First-principles data

Q: What does HSE06 give for magnesium hafnate [Cmcm]?
A: The calculated band gap is 5.1 eV.

Task: estimate the r²SCAN-L result for TaTiW₆ [Cmmm].
Answer: density of states within about 0.2 eV of the Fermi level 0.605 states/eV per atom

Q: What does PBEsol give for AgLi₂PS₄ [I4̄2m]?
A: The energy of formation is -0.7 eV/atom.

Task: estimate the HSE06 result for CdMg2S2Se [Imm2].
Answer: calculated smallest direct gap 3.008 eV

Task: estimate the TM result for Li₃Te [Pm3̄m].
Answer: density of states within about 0.2 eV of the Fermi level 0.155 states/eV per atom

Task: estimate the PBEsol result for ordered In₀.₄Al₀.₆N [I4̄m2].
Answer: volume 12 Å³/atom

Q: What does HSE06 give for LaHS2 [P21/m] (-3% uniaxial strain along [100])?
A: The lowest optical phonon at the zone centre (negative if imaginary) is 68.40 cm⁻¹.

Task: estimate the LDA result for K₂CdGeSe₄ [I4̄].
Answer: lowest optical phonon at the zone centre (negative if imaginary) 34.84 cm⁻¹

Q: What does HSE06 give for Sc5InYN7 [R3m]?
A: The calculated smallest direct gap is 2.179 eV and the hole mass (harmonic mean over directions) is 0.392 m_e.

Task: estimate the PET-OMat-S (machine-learned potential) result for LaCoRh [Imma] (remark: not the ground state).
Answer: lowest optical phonon at the zone centre (negative if imaginary) 82.63 cm⁻¹

Q: What does r²SCAN give for Hf₂ZrS₆ [Cm]?
A: The mean electronic relative permittivity is 8.665 and the long-wavelength refractive index (mean over directions) is 2.944.

Q: What does LDA give for RbLiZn₃O₄ [Cm]?
A: The hole mass (harmonic mean over directions) is 0.903 m_e.

Q: What does mBEEF give for LiC₂O₂ [C2/m] ((010) biaxial strain, ε = +2%)?
A: The volume is 11 Å³/atom.

Task: estimate the PET-OMAD-S (machine-learned potential) result for ScHfRhZn [P4mm].
Answer: elastic constant C44 55.60 GPa, Poisson's ratio (Hill average) 0.331, longitudinal speed of sound in a polycrystal 4.191 km/s, transverse speed of sound in a polycrystal 2.109 km/s and elastic Debye temperature 272.4 K

Q: What does r²SCAN give for Ti₄N₂PSe [P6̄m2]?
A: The density of states within about 0.2 eV of the Fermi level is 0.383 states/eV per atom.

Q: What does PBEsol give for Ti₄Zn [I4/mmm] ((100) biaxial strain, ε = -1.2%) (remark: without LO-TO splitting)?
A: The top optical phonon is 274 cm-1.

Task: estimate the LDA result for SnSiS2Te2 [P21].
Answer: energy of mixing from SiSTe and SnSTe in the P21/c structure 3.246 meV/atom

Q: What does r²SCAN+rVV10 give for CaCo₂SiSb [I4mm]?
A: The density of states within about 0.2 eV of the Fermi level is 0.525 states/eV per atom.

Q: What does TPSSh give for ordered Cd₀.₈Zn₀.₂Te [R3m]?
A: The calculated band gap is 1.5 eV.
Experimentally, Cd0.8Zn0.2Te (alloy, F-43m) has a band gap of 1.57 eV (300 K, optical transmission cut-on).

Q: What does r²SCAN give for HfNbZn6 [P4/mmm]?
A: The volume is 15 Å³/atom.

Q: What does GW (G0W0 from r²SCAN) give for barium platinate [P6₃mc]?
A: The calculated band gap is 3.8 eV.

Task: estimate the PBEsol result for W₂Cr₃Mo [Amm2].
Answer: energy of formation 0.1 eV/atom

Q: What does HSE06 give for ZrIr₂Ni [P4/mmm] (remark: without LO-TO splitting)?
A: The top optical phonon is 232 cm-1.

Task: estimate the r²SCAN result for Ta3NbPd8 [C2/m].
Answer: mean distance from Ta to its 12 nearest neighbours 2.801 Å and mean distance from Nb to its 12 nearest neighbours 2.802 Å

Task: estimate the LDA result for Na₂TlPS₄ [I4̄2m].
Answer: volume 23 Å³/atom

Task: estimate the vdW-DF3-opt1 result for In₅NP₂As₂ [R3m].
Answer: volume 25 Å³/atom

Task: estimate the PET-OMat-S (machine-learned potential) result for Ba₂Hg₃Ga [Pmm2] (in the unit cell of Ba₂Ag₃Ga).
Answer: lowest optical phonon at the zone centre (negative if imaginary) 37.62 cm⁻¹

Q: What does r²SCAN+rVV10+SOC give for ordered Cs₀.₅Rb₀.₅Cu₂VS₄ [Pm]?
A: The volume is 23 Å³/atom.

Q: What does rVV10 give for MgAl₂SnO₆ [P3̄m1]?
A: The bulk modulus is 90 GPa.

Q: What does r²SCAN give for PbSnSSe [R3m] (external pressure of 1.5 GPa)?
A: The change in volume is -3.125 %.

Q: What does r²SCAN give for LuCuSn [P6₃mc]?
A: The energy of formation is -0.6 eV/atom.

Q: What does GFN1-xTB (tight binding) give for 1T-titanium disulphide (ε_[112̄0] = -1%, uniaxial) (remark: doubtful: it relaxed to a cell whose proportions differ from the given one's by over 8%)?
A: The density of states within about 0.2 eV of the Fermi level is 1.631 states/eV per atom, the mean Fermi velocity is 0.488 10⁵ m/s, the energy relative to the unstrained cell is 0.418 meV/atom and the uniaxial stress, positive in tension is -0.993 GPa.